Simulation summary

GAM gives PbTe (lead monotelluride) (space group P6_3/mmc, #194) (uniaxially strained by +1.6% along [11-20]) (remark: without LO-TO splitting) a top zone-centre optical mode of 94 1/cm. When unstrained PbTe (Fm-3m) is measured, the highest zone-centre phonon is 31.7 cm⁻¹ (a transverse optical mode, at 300 K).

HSE06 predicts that Mg2Hf4CN (space group P-3m1, #164) (remark: without LO-TO splitting) has a top zone-centre optical mode of 615 1/cm.

SevenNet-0 (machine-learned potential) predicts that Cu2AlBS4 (space group I-4, #82) ((001) plane strained biaxially by +0.8%) (remark: without LO-TO splitting) has a top zone-centre optical mode of 549 1/cm.

r2SCAN predicts that Ba2LaRuO6 (space group P-1, #2) (pressurized to 4 GPa) (remark: not the ground state; without LO-TO splitting) has a top zone-centre optical mode of 765 1/cm.

PET-MAD-S 1.6 (machine-learned potential) gives Ga5AgS8 (space group F-43m, #216) (remark: without LO-TO splitting) a top zone-centre optical mode of 431 1/cm.

r²SCAN+D3(BJ) predicts that Bi2Se2Te (space group R3m, #160) (remark: without LO-TO splitting) has a top zone-centre optical mode of 170 1/cm. Measurements on Bi2Se2Te (rhombohedral tetradymite-type, R-3m) find a highest zone-centre phonon of 159 cm⁻¹ (300 K, polarised micro-Raman).

r2SCAN predicts that ordered Ga0.25Al0.75As0.75Sb0.25 (space group R3m, #160) (remark: without LO-TO splitting) has a top zone-centre optical mode of 378 1/cm.

PBEsol gives YSAt (space group P2_1/m, #11) (remark: without LO-TO splitting) a top zone-centre optical mode of 277 1/cm.

r2SCAN predicts that MoPd3 (space group I4/mmm, #139) (remark: without LO-TO splitting) has a top zone-centre optical mode of 221 1/cm.

HSE06 predicts that ordered CdS0.25Se0.75 (space group Pmn2_1, #31) (pressurized to 6 GPa) (remark: without LO-TO splitting) has a top zone-centre optical mode of 306 1/cm.

HSE06 predicts that KAgSe (space group P4/nmm) (remark: without LO-TO splitting) has a top zone-centre optical mode of 140 1/cm.

PET-OMAD-S (machine-learned potential) predicts that ordered Sn0.1Si0.9 (space group I-4, #82) (remark: without LO-TO splitting) has a top zone-centre optical mode of 492 1/cm.

PBEsol gives L12 TiIr3 (space group Pm-3m, #221) (pressurized to 2 GPa) (remark: without LO-TO splitting) a top zone-centre optical mode of 224 1/cm.

r2SCAN predicts that BeZn4S5 (space group I-4m2, #119) ((001) plane strained biaxially by -1.2%) (remark: without LO-TO splitting) has a top zone-centre optical mode of 575 1/cm.

r2SCAN gives NaGdSe2 (space group R-3m) (remark: without LO-TO splitting) a top zone-centre optical mode of 186 1/cm.

PBEsol gives stannite CZGeSe (remark: without LO-TO splitting) a top zone-centre optical mode of 261 1/cm.

Hartree-Fock gives Th3P4-type trizirconium tetranitride ((001) plane strained biaxially by -1%) (remark: without LO-TO splitting) a top zone-centre optical mode of 771 1/cm.

PBEsol gives V5Ge (space group Cmmm, #65) (pressurized to 15 GPa) (remark: without LO-TO splitting) a top zone-centre optical mode of 369 1/cm.

HSE06 gives MnCo2Sn (space group Fm-3m) (+3% uniaxial strain along [110]) (remark: doubtful; without LO-TO splitting) a top zone-centre optical mode of 230 1/cm.

PET-MAD-S 1.6 (machine-learned potential) gives VP2 (vanadium diphosphide) (space group C2/m, #12) (remark: without LO-TO splitting) a top zone-centre optical mode of 425 1/cm.

HSE06 predicts that MgHfZn (space group P4/nmm) (remark: without LO-TO splitting) has a top zone-centre optical mode of 255 1/cm.

GFN1-xTB (tight binding) predicts that ordered GaP0.25As0.5Sb0.25 (space group I-4, #82) (remark: without LO-TO splitting) has a top zone-centre optical mode of 292 1/cm.

PBEsol gives TiMoPd (space group P4/nmm, #129) (remark: without LO-TO splitting) a top zone-centre optical mode of 287 1/cm.

r2SCAN predicts that TaPd2 (space group Immm) (-2.25% uniaxial strain along [001]) (remark: without LO-TO splitting) has a top zone-centre optical mode of 216 1/cm.